First-principles data

* ordered Zn0.5Cd0.5AsP in P1: PET-MAD-S 1.6 (machine-learned potential) highest phonon frequency at q = 0 for the cell used in the calculation 360.9 1/cm, CdAsP–ZnAsP mixing energy (I212121 endmembers as reference) 1.447 meV per atom
* LaNiGa in P4/nmm: vdW-DF3-opt2 N(E) within ~0.2 eV of EF 0.645 states/eV per atom
* TaTiC in P31m: r2SCAN+SOC calculated band-gap energy 0.00 eV
* SrCu2O4 in Pmna, lattice fixed to that of CaCu2O4: HSE calculated minimum direct energy gap 2.503 eV
* BeZn3S4 in P-43m, ε_[001] = +0.8%, uniaxial: r²SCAN total (electronic + ionic) dielectric constant 8.3
* SrCu2O2 in I41/amd, +1% biaxial strain in the (001) plane: AM05 calculated band-gap energy 1.81 eV [measured: unstrained SrCu2O2 (tetragonal, I41/amd): band gap 3.3 eV (direct)]
* Ba2TlSbO6 in I4/m: HSE ΔHf -1.91 eV atom⁻¹
* Si2CGe in I-42d, -1.5% equibiaxial strain in (001): GFN1-xTB (tight binding) strain energy 4.130 meV per atom, mean in-plane stress σ∥ (positive = tensile) -2.781 GPa
* Co2AgAl2 in Cm: MS-B86bl N(E) within ~0.4 eV of EF 0.571 states/eV per atom, spin polarization around the Fermi energy -32.62 %, maximum local spin moment 1.441 Bohr magnetons
* YRuZn2 in I4/mmm: rev-vdW-DF2 volume 16.8 Å^3/atom
* SrMgAgSi2 in I-4m2: GGA-PBEsol N(E) within ~0.2 eV of EF 0.220 states/eV per atom, arithmetic mean of the Voigt and Reuss shear moduli 48.39 GPa, E_VRH 117.2 GPa, C11 121.8 GPa, C12 32.43 GPa, C13 41.28 GPa
* L10 CoPt in P4/mmm: GGA-PBEsol N(E) within ~0.4 eV of EF 1.174 states/eV per atom, spin polarization around the Fermi energy -53.28 %, maximum local spin moment 1.854 Bohr magnetons [measured: ordered moment 1.7 μB (for Co, on a powder)]
* ordered TiSi0.5Sn0.5 in I-4m2: PET-OMat-S (machine-learned potential) volume 17.1 Å^3/atom
* cubic hafnium(IV) nitride, ε_[110] = -1.5%, uniaxial: r²SCAN strain energy 2.402 meV per atom, uniaxial stress σ (positive in tension) -5.003 GPa
* scandium oxyorthosilicate in I4_1/amd: r²SCAN ΔHf -3.52 eV atom⁻¹
* C54-titanium disilicide: optB86b-vdW N(E) within ~0.2 eV of EF 0.374 states/eV per atom
* In2SrF4 in I4/mmm: vdW-DF-cx electron effective mass m* 0.44 m0
* Mo2RhNi in Pmmm: LDA N(E) within ~0.2 eV of EF 0.800 states/eV per atom, mean Fermi speed 3.639 10⁵ m/s
* LaNiGe in I4_1md: GGA-PBEsol N(E) within ~0.2 eV of EF 0.745 states/eV per atom, arithmetic mean of the Voigt and Reuss shear moduli 32.15 GPa, E_VRH 86.90 GPa, C11 139.8 GPa, C12 70.33 GPa, C13 76.76 GPa
* KNa2BiBr6 in R3, +1.6% equibiaxial strain in (0001): HISS volume 34.7 Å^3/atom
* Sn4As7N in R3: HSE calculated band-gap energy 0.00 eV
* 3R-copper aluminum oxide: r²SCAN wavenumber of the lowest-lying optical phonon at the Brillouin zone centre (negative if imaginary) 155.0 1/cm, directionally averaged lattice thermal conductivity κL at room temperature 66.37 W m⁻¹ K⁻¹, lattice contribution to the thermal conductivity normal to the c axis at room temperature 59.29 W m⁻¹ K⁻¹, κL along the c axis at room temperature 80.54 W m⁻¹ K⁻¹, directionally averaged lattice thermal conductivity at room temperature without isotope scattering 67.39 W m⁻¹ K⁻¹ [measured: thermal conductivity 3.5 W/(m K) (delafossite, 298 K, bulk material)]
* YTeBr in Pmmn, ε_biax = +2% in the (001) plane, all other strains zero: HSE06+D3 calculated band-gap energy 2.22 eV
* gallium tantalate in F-43m: TM electron effective mass m* 0.76 m0